Calculated properties

Formula, Space group, System, observed, Method, Result
potassium nitride KN3, "R-3m, No. 166", -, -, DFT (PBEsol), calculated minimum direct band gap 4.554 eV
indium gallium phosphide InGa2P3, "I-4m2, No. 119", under 8 GPa, -, DFT-LDA, calculated minimum direct band gap 1.353 eV
yttrium scandium oxide Y3ScO6, "R-3, No. 148", -, -, GW (G0W0@HSE06), calculated minimum direct band gap 6.703 eV
Ga4BP5, "R3m, No. 160", -, -, evGW0@PBEsol, calculated minimum direct band gap 1.535 eV
tungsten selenide WSe2, "R3m, No. 160", fixed WS2 cell, "unstrained WSe2 (2H, P63/mmc): smallest direct gap 1.78 eV (single crystal, 117 K, A exciton series limit, n = 2 to 5, thickness above 200 nm, exciton absorption series)", MS1, calculated minimum direct band gap 1.667 eV
magnesium zinc nitride Mg2ZnN2, "I4/mmm, No. 139", -, -, LDA (VWN), calculated minimum direct band gap 0.466 eV
MgMoO4, C2/c, -, "MgMoO4 (C2/m): band gap 4.97 eV (single crystal, optical absorption edge)", MS1, calculated minimum direct band gap 3.296 eV
Zn2MgSeTe2, "P3m1, No. 156", -, -, HSE06 hybrid DFT, calculated minimum direct band gap 1.703 eV; hole conductivity effective mass (directional harmonic mean) 0.298 m_e